Computed values

Q: What does r²SCANh give for tetragonal Zn₃MgSe₄ (I4̄2m)?
A: The calculated band gap is 2.78 eV.

Task: estimate the HSE06 result for orthorhombic MnBiS₂Cl (Pnma).
Answer: calculated band gap 2.72 eV

Q: What does r²SCAN+rVV10 give for tetragonal CeLiF₅ (I4₁/a)?
A: The calculated band gap is 2.75 eV.

Q: What does r²SCANh give for rhombohedral Nb₄Li₂O₁₁ (R3̄c)?
A: The calculated band gap is 3.95 eV.

Q: What does DD-r²SCANH with spin-orbit coupling give for tetragonal Zn₂CdMgS₄ (I4̄)?
A: The calculated band gap is 3.87 eV.

Q: What does r²SCANh give for orthorhombic gallium arsenate (Cmmm)?
A: The calculated band gap is 2.70 eV.

Task: estimate the r²SCANh result for ilmenite-type ZnSnO3 (R-3).
Answer: calculated band gap 3.21 eV
When it is measured, the band gap is 3.7 eV (powder, optical absorption).

Task: estimate the HSE06 result for orthorhombic Te₂SeO₇ (Pmn2₁).
Answer: calculated band gap 4.49 eV

Task: estimate the an optimally tuned hybrid result for monoclinic scandium dioxide (C2/m).
Answer: calculated band gap 5.99 eV

Task: estimate the HSE06 result for orthorhombic lanthanum sulfide (Pnma).
Answer: calculated band gap 1.76 eV
In experiments on La2S3 (phase not stated), the band gap is 2.91 eV.

Q: What does HSE06 give for monoclinic TaGa₁₁La₆O₂₈ (C2)?
A: The calculated band gap is 5.32 eV.

Task: estimate the HSE06 result for perovskite praseodymium scandate (remark: 4f levels left out).
Answer: calculated band gap 6.11 eV
As measured, it has a band gap of 4.74 eV.

Q: What does HSE06 give for Zn2SiTe4 (I-4)?
A: The calculated band gap is 1.61 eV.

Q: What does HSE06 give for orthorhombic GaDy₃S₆ (Cmc2₁) (remark: 4f levels left out)?
A: The calculated band gap is 3.01 eV.
In the lab, GaDy3S6 (Cmc21) shows a band gap of 2.8 eV (powder, optical absorption edge).

Q: What does vdW-DF3-opt2 give for InSbS4 (P2/m)?
A: The calculated band gap is 0.18 eV.

Task: estimate the an optimally tuned hybrid with spin-orbit coupling result for hexagonal CaSHBr (P6₃mc).
Answer: calculated band gap 6.95 eV

Task: estimate the HSE06 result for tetragonal AlNdSrO₄ (I4mm) (remark: 4f levels left out).
Answer: calculated band gap 4.72 eV

Q: What does r²SCANh give for monoclinic BaBiO₅N (Cm)?
A: The calculated band gap is 3.26 eV.

Q: What does r²SCAN+rVV10 give for Cu2GeSe4 (I-42m)?
A: The calculated band gap is 0.00 eV.

Q: What does HSE06 give for trigonal BaK₂O₂ (P3̄m1)?
A: The calculated band gap is 3.76 eV.

Task: estimate the r²SCAN+rVV10 result for orthorhombic Bi₂SeS₂ (Pnma).
Answer: calculated band gap 1.33 eV

Task: estimate the HSE06 result for Ruddlesden-Popper Zr₃Ba₄S₁₀ (I4/mmm).
Answer: calculated band gap 1.19 eV

Q: What does DD-RSH-CAM with spin-orbit coupling give for defect chalcopyrite zinc gallium telluride?
A: The calculated band gap is 1.78 eV.
Experimentally, ZnGa2Te4 (I-4) has a band gap of 1.35 eV (defect chalcopyrite, 298 K, structure assignment uncertain).

Q: What does HSE06 give for Na2Mg3Mo4O16 (P1)?
A: The calculated band gap is 5.24 eV.